Lattice constant c: theory against experiment

### Sr2MnSi2O7 (P-421m)
| source | value | notes |
|---|---|---|
| lab | 5.159 Å | 293 K, diffraction |
| DFT-r2SCAN | 5.155 Å | calculated |
| DFT-HSE06 | 5.175 Å | calculated |
| PBE+U | 5.228 Å | calculated |

### tetragonal Ni3P
| source | value | notes |
|---|---|---|
| lab | 4.386 Å | powder, X-ray diffraction |
| DFT (LDA) | 4.276 Å | calculated |
| DFT-HSE06 | 4.292 Å | calculated |
| DFT-r2SCAN | 4.325 Å | calculated |

### LaRu2Al2B (P4/mmm)
| source | value | notes |
|---|---|---|
| lab | 5.661 Å | 295 K, diffraction |
| DFT-r2SCAN | 5.675 Å | calculated |
| DFT-PBE | 5.678 Å | calculated |
| DFT-PBEsol | 5.623 Å | calculated |

### Dy3Co11B4 (P6/mmm)
| source | value | notes |
|---|---|---|
| lab | 9.839 Å | Ce3Co11B4 type, 298 K |
| lab | 9.794 Å | diffraction |
| DFT-PBE | 9.724 Å | calculated |

### BaTiS3 (P63/mmc)
| source | value | notes |
|---|---|---|
| lab | 5.832 Å | 2H-BaNiO3 type |
| lab | 5.829 Å | BaNiO3 type, hexagonal axes, may be orthorhombic |
| lab | 5.798 Å | diffraction |
| DFT-PBEsol | 5.722 Å | calculated |

### α-Mg3Bi2
| source | value | notes |
|---|---|---|
| lab | 7.4 Å | anti-La2O3 type (D5_2) |
| lab | 7.42 Å | D5_2 type |
| lab | 7.39 Å | hexagonal |
| DFT-PBE | 7.419 Å | calculated |
| DFT (LDA) | 7.269 Å | calculated |
| DFT-HSE06 | 7.367 Å | calculated |

### AsTlF6 (R-3)
| source | value | notes |
|---|---|---|
| lab | 7.674 Å | single crystal, 200 K, single-crystal X-ray diffraction |
| lab | 7.59 Å | powder XRD |
| DFT-PBEsol | 14.62 Å | calculated |
| DFT-HSE06 | 7.771 Å | calculated |
| DFT-r2SCAN | 7.525 Å | calculated |

### hexagonal Laves phase Be2V
| source | value | notes |
|---|---|---|
| lab | 7.13 Å | MgZn2 type (C14) |
| lab | 7.144 Å | - |
| lab | 7.14 Å | C14 |
| lab | 7.145 Å | hexagonal |
| DFT-r2SCAN | 7.03 Å | calculated |
| DFT-PBEsol | 6.989 Å | calculated |

### YNi9In2 (P4/mbm)
| source | value | notes |
|---|---|---|
| lab | 4.827 Å | superstructure to Ce(Mn0.55Ni0.45)11 type |
| DFT-PBE | 4.836 Å | calculated |

### CsYTe3O8 (R-3)
| source | value | notes |
|---|---|---|
| lab | 28.933 Å | 298 K, diffraction |
| DFT-PBE | 29.57 Å | calculated |
| DFT-PBEsol | 28.86 Å | calculated |
| DFT (LDA) | 28.42 Å | calculated |

### In5Cl9 (R-3c)
| source | value | notes |
|---|---|---|
| lab | 17.831 Å | diffraction |
| DFT-PBEsol | 17.4 Å | calculated |

### LaPtSn (P-62m)
| source | value | notes |
|---|---|---|
| lab | 4.186 Å | Guinier X-ray powder diffraction |
| DFT-PBE | 4.213 Å | calculated |
| DFT-PBEsol | 4.173 Å | calculated |